DFT results

With HSE06 hybrid DFT, we obtain for GeSi3O8 (C2/m) a calculated lowest direct band-gap energy E_dir of 5.815 eV.
With HSE06@PBE, we obtain for 10H-zinc monosulfide a calculated lowest direct band-gap energy E_dir of 3.416 eV. Experimentally, ZnS (β, zincblende, F-43m) has a band gap of 3.84 eV.
With PBE0@PBE, we obtain for Ga2AlP3 (C222) a calculated lowest direct band-gap energy E_dir of 2.972 eV.
Calculations on rutile zinc(II) fluoride (+1.6% uniaxial strain along [100]) with GW (G0W0@PBE) yield a calculated lowest direct band-gap energy E_dir of 6.877 eV. In experiments on unstrained ZnF2 (P42/mnm), the band gap is 7.0 eV.
Calculations on strontium zirconium trioxide (R3m) with DFT (PBEsol) yield a calculated lowest direct band-gap energy E_dir of 3.738 eV.
With r2SCAN meta-GGA, we obtain for InGaAl2P4 (Pm) a calculated lowest direct band-gap energy E_dir of 1.700 eV.
With DFT (PBEsol), we obtain for MgAl2ZrO6 (R32) a calculated lowest direct band-gap energy E_dir of 3.694 eV.
With GW (G0W0@PBE), we obtain for BN (Fmm2) (+1.5% biaxial strain in the (010) plane) a calculated lowest direct band-gap energy E_dir of 6.064 eV. Experimentally, BN (hexagonal (h-BN), P63/mmc) has a smallest direct gap of 6.45 eV (film, doped, 300 K, photocurrent excitation spectroscopy).
Calculations on Sc2Ge2Te5 (P-3m1) (+1% uniaxial strain along [1-100]) with DFT-LDA yield a calculated lowest direct band-gap energy E_dir of 0.712 eV.
Calculations on a sheet of Sb2S3 (+1.6% biaxial strain in its plane) with revPBE+D3(BJ) yield a calculated lowest direct band-gap energy E_dir of 1.421 eV.
With DFT (PBEsol), we obtain for a 2D form of Sn2CO2 a calculated lowest direct band-gap energy E_dir of 0.985 eV.
Calculations on muriate of potash (-3.6% biaxial strain in the (001) plane) with PBE0@PBE yield a calculated lowest direct band-gap energy E_dir of 7.291 eV. Experimentally, unstrained KCl (Fm-3m) has a band gap of 8.68 eV (from Wannier series limit, n=1 and 2 lines, optical exciton series).
Calculations on NaLaZr2O6 (P4/mmm) (at 6 GPa) with GW (G0W0@PBE) yield a calculated lowest direct band-gap energy E_dir of 4.791 eV.
With LDA (VWN), we obtain for LiBiO2 (P4mm) a calculated lowest direct band-gap energy E_dir of 1.665 eV.
Calculations on tungsten triselenide (P4/ncc) with PBE0 yield a calculated lowest direct band-gap energy E_dir of 1.773 eV.
Calculations on BAlP2 (R3m) with HSE06@PBE yield a calculated lowest direct band-gap energy E_dir of 2.302 eV.
Calculations on Ga8Te3Se3S2 (Cm) with HSE06@PBE yield a calculated lowest direct band-gap energy E_dir of 1.278 eV.
With PBE0@PBE, we obtain for In2AlP3 (P3m1) (on the lattice of In2AlAs3) a calculated lowest direct band-gap energy E_dir of 1.908 eV.
With HSE06@PBE, we obtain for B2NP (Cm) (+1.5% biaxial strain in the (001) plane) a calculated lowest direct band-gap energy E_dir of 1.962 eV.
Calculations on a 2D form of InGaSe2 (-1.5% biaxial strain in its plane) with HSE06 hybrid DFT yield a calculated lowest direct band-gap energy E_dir of 2.589 eV.
With HSE06@PBE, we obtain for RbCaBr2I (Pmma) (on the lattice of CsCaBr2I) a calculated lowest direct band-gap energy E_dir of 4.386 eV.
With HSE06@PBE, we obtain for GaAlAsSb (P3m1) (-1.6% uniaxial strain along [0001]) a calculated lowest direct band-gap energy E_dir of 0.726 eV.
Calculations on hexagonal WO3 (P6/mmm) with DFT (PBE) yield a calculated lowest direct band-gap energy E_dir of 1.437 eV. When WO3 (P21/c) is measured, the smallest direct gap is 3.5 eV (direct optical gap, photoelectrochemical).
Calculations on scheelite-type silver pertechnetate (I41/a) (+3% uniaxial strain along [001], other dimensions held) with HSE06 hybrid DFT yield a calculated lowest direct band-gap energy E_dir of 3.093 eV.
Calculations on HfPtS2Se2 (P2/m) (+1.12% shear strain between [001] and [010]) with GW (G0W0@PBE) yield a calculated lowest direct band-gap energy E_dir of 1.314 eV.
Calculations on Ga3Al3P4As2 (Pmm2) (+2% uniaxial strain along [010]) with GW (G0W0@PBE) yield a calculated lowest direct band-gap energy E_dir of 1.933 eV.
Calculations on bismuth sesquioxide (P-3m1) (at 1.5 GPa) with PBE0@PBE yield a calculated lowest direct band-gap energy E_dir of 3.118 eV. Measurements on Bi2O3 (β, tetragonal, P-421c) at ambient pressure find a band gap of 2.58 eV.
With PBE0@PBE, we obtain for In2AlGaN4 (P3m1) a calculated lowest direct band-gap energy E_dir of 2.360 eV.
Calculations on Al4Se3S (P3m1) (on the lattice of Ga4Se3S) with PBE+rVV10L yield a calculated lowest direct band-gap energy E_dir of 1.796 eV.
Calculations on GeSi4C5 (I-4) (-3% uniaxial strain along [110]) with DFT (PBEsol) yield a calculated lowest direct band-gap energy E_dir of 1.582 eV.
With DFT (PBEsol), we obtain for SnGeSi2O8 (P2/m) (+1.5% biaxial strain in the (001) plane) a calculated lowest direct band-gap energy E_dir of 2.242 eV.
With HSE06@PBE, we obtain for hexagonal Ge2Sb2Te5 (P-3m1) a calculated lowest direct band-gap energy E_dir of 0.485 eV. Experiment gives it an optical gap of 0.5 eV (hexagonal).